First-principles data

Q: What does PET-OMat-S (machine-learned potential) give for MoCoSi (F-43m, #216)?
A: The aggregate compressional wave velocity VP is 6.101 km s⁻¹, the polycrystalline shear wave velocity is 3.051 km s⁻¹ and the Debye temperature from elastic wave velocities is 420.7 K.

Q: What does DFT-LDA give for 2H ε-gallium selenide?
A: The bulk modulus is 32 GPa.
Experimentally, it has a bulk modulus of 28.6 GPa (the Reuss average, which is a lower bound, from measured elastic constants).

Task: estimate the DFT (PBEsol) result for β-NaFeO2-type magnesium silicon nitride (-3% biaxial strain parallel to (100), zero out-of-plane strain).
Answer: hole effective mass (harmonic mean over directions) 1.374 m0, energy relative to the unstrained structure 27.64 meV/atom and mean in-plane normal stress in the tension-positive convention -14.46 GPa

Task: estimate the BLYP result for ZrSi2N4 (R3m, #160) (+3.6% biaxial strain parallel to (0001), zero out-of-plane strain).
Answer: theoretical bandgap 2.04 eV

Q: What does PET-OMat-S (machine-learned potential) give for MnNbSb2 (P-3m1, #164)?
A: The formation enthalpy is -0.04 eV atom⁻¹.

Q: What does r2SCAN meta-GGA give for LiMoN2 (R3m) (+2% biaxial strain in the (10-10) plane)?
A: The theoretical bandgap is 0.00 eV.

Q: What does HSE06@PBE give for WMoSe2Te2 (P3m1, #156) ((0001) plane strained biaxially by +1.5%)?
A: The theoretical minimum direct band gap is 0.843 eV.

Q: What does rVV10 give for 2H-tungsten disulfide (P63/mmc, #194)?
A: The lowest zone-centre optic mode frequency (negative when imaginary) is 23.95 cm-1.